DFT results

According to rigid-ion Morse (force field), ordered Sn$_{0.5}$Si$_{0.5}$O$_{2}$ [R$\bar{3}$m] (at 8 GPa) has an atomic volume of 21.0 A^3/atom.

At the GGA-PBE level, a sheet of MoS2 (+1.5% uniaxial strain in its plane, at right angles to a shortest lattice vector) shows an electron affinity (EA) of 4.34 eV.

According to DFT-LDA, Ga3AsP2O12 [C2] (-1.6% biaxial strain in the (001) plane) has a theoretical smallest direct gap of 3.818 eV.

At the GGA-PBE level, NiCu2Zn [P4/mmm] (+1.6% uniaxial strain along [110]) shows a theoretical bandgap energy of 0.00 eV.

According to r²SCAN, Mg$_{10}$TlPb [C2] has a ⟨d⟩ from the Pb site to its 12 NNs of 3.206 Å.

Experiment gives unstrained Y2O3 (Ia-3) a volume of 14.91 Å³/atom (diffraction). According to MACE-MPA-0 (machine-learned potential), A-type Y$_{2}$O$_{3}$ [P$\bar{3}$m1] (+2% biaxial strain in the (11-20) plane) has an atomic volume of 14.2 A^3/atom.

According to r2SCAN+rVV10, Ti$_{3}$MoSi$_{8}$ [C222] (+1% biaxial strain in the (001) plane) has an electronic density of states near the Fermi level (within about 0.4 eV) of 0.294 states/eV per atom.

In the lab, Au (Fm-3m) shows a C44 of 42 GPa (cubic, single crystal, 296.5 K), a Poisson's ratio of 0.44 (polycrystal, 295 K), a longitudinal speed of sound of 3240 m/s (293 K, hard-drawn), a transverse speed of sound of 1200 m/s (293 K, hard-drawn) and a Debye temperature of 165 K (fcc). According to revPBE, fcc Au has a C44 of 23.34 GPa, a polycrystalline Poisson's ratio ν (Hill average) of 0.437, a polycrystalline P-wave velocity of 2.883 km/s, a transverse elastic wave velocity in the polycrystal of 0.964 km/s and a Debye temperature Θ$_{D}$ from the average sound velocity of 123.8 K.

At the r2SCAN+D3(BJ) level, ZrSnS$_{3}$Se [P3m1] (+1.5% biaxial strain in the (0001) plane) shows a m$_{h}$* (harmonic average over directions) of 0.359 m_e, a strain energy E$_{s}$ of 4.908 meV atom⁻¹ and a mean in-plane stress (negative in compression) of 2.208 GPa.

At the GGA-PBEsol level, CaMnBiBr [Pmm2] (remark: not the ground state) shows a formation energy of -0.48 eV/atom.

At the GGA-PBEsol level, wurtzite AlP shows a Hill-averaged shear modulus G$_{H}$ of 44.06 GPa, an aggregate Young's modulus Y (VRH) of 113.1 GPa, a C11 of 152.1 GPa, a C12 of 61.28 GPa and a C13 of 45.94 GPa.

According to GGA-PBEsol, Li$_{2}$NiSiO$_{4}$ [Fmm2] has a magnetic moment per atom of 0.00 μB per atom.

At the PET-OMAD-S (machine-learned potential) level, MgCdHgS$_{3}$ [P3m1] shows a formation energy of -0.74 eV/atom.

According to rev-vdW-DF2, InGaNBi [P3m1] (+3.38% shear strain between [11-20] and [1-100]) has an electronic density of states near the Fermi level (within about 0.2 eV) of 0.201 states/eV per atom, a ⟨v$_{F}$⟩ of 9.478 10⁵ m/s, a strain energy E$_{s}$ of 2.099 meV atom⁻¹ and a σ$_{shear}$ of 0.813 GPa.

According to r²SCAN, W$_{2}$MoGe$_{3}$Si$_{3}$ [I4mm] (+2% biaxial strain in the (001) plane) (remark: doubtful: the average over energy may be far from the value at the Fermi level itself, and can even change the other way) has an electronic density of states near the Fermi level (within about 0.2 eV) of 0.118 states/eV per atom.

According to rSCAN, Pb$_{3}$Ge$_{7}$C$_{2}$ [Cm] (remark: doubtful: it includes the strain energy of another functional's geometry) has a formation energy of 0.59 eV/atom.

According to GGA-PBEsol, Ta$_{6}$AuAg [Pm$\bar{3}$] has an atomic volume of 17.4 A^3/atom.

When GaAlO3 (alloy, R-3c) is measured, the band gap is 6.45 eV (film, XPS energy-loss onset). At the HSE06@PBE level, beta-GaAlO$_{3}$ (+1.2% biaxial strain in the (010) plane) shows a theoretical bandgap energy of 4.71 eV.

According to GGA-PBE, cubic SrVO$_{3}$ (spins alternating (111) planes) has a mass density of 5.371 g/cm³ and an average nearest-neighbor distance ⟨d$_{NN}$⟩ of 2.092 Å.

According to GGA-PBEsol, Be2TaVP2 [P-6m2] has a formation energy of -0.27 eV/atom.

According to PW91, LiSr$_{3}$TaO$_{6}$ [R$\bar{3}$c] has a formation energy of -3.10 eV/atom.

At the GGA-PBE level, Cu$_{3}$Ni [Pm$\bar{3}$m] shows an incompressibility of 154 GPa.

According to DFT-LDA, SnPbBr4 [P2/m] (+3.6% shear strain between [010] and [001]) has a m$_{h}$* (harmonic average over directions) of 0.888 m_e.

According to GFN1-xTB (tight binding), hcp Cu (+2.4% biaxial strain in the (11-20) plane, other dimensions held) (remark: without LO-TO splitting) has a highest-frequency Γ mode without LO–TO splitting of 125 cm-1.

According to HSE06@PBE, InAl$_{2}$P$_{3}$ [Cmc2$_{1}$] (-1.5% biaxial strain in the (001) plane) has a theoretical smallest direct gap of 2.895 eV.

According to DFT-LDA, CuCo$_{7}$ [P4/mmm] has an electronic density of states near the Fermi level (within about 0.2 eV) of 1.173 states/eV per atom, a spin polarization ratio near the Fermi energy of -71.13 % and a highest spin moment of any atom of 1.649 μ_B.

At the PET-OMat-S (machine-learned potential) level, InBiCr$_{2}$O$_{6}$ [R3] shows an incompressibility of 152 GPa.

When MgSO4 (Cmcm) is measured, the volume is 11.03 Å³/atom (300 K, diffraction). At the GGA-PBEsol level, MgSO4 [Cmcm] shows an atomic volume of 11.8 A^3/atom.

At the DFT-LDA level, In$_{4}$N$_{3}$As [Pmm2] (at 5 GPa) shows an atomic volume of 17.1 A^3/atom.

According to GGA-PBEsol, Al$_{2}$NP [R3m] (+3% biaxial strain in the (0001) plane) has a lowest Γ-point phonon frequency excluding acoustic modes (imaginary reported as negative) of 149.0 cm-1.

At the r²SCAN level, HgIn [R-3m] (-2.4% biaxial strain in the (0001) plane) shows an electronic density of states near the Fermi level (within about 0.2 eV) of 0.384 states/eV per atom and a ⟨v$_{F}$⟩ of 13.38 10⁵ m/s.

According to AM05, TaN [P$\bar{6}$m2] (on the lattice of MoN) has an electronic density of states near the Fermi level (within about 0.2 eV) of 0.034 states/eV per atom.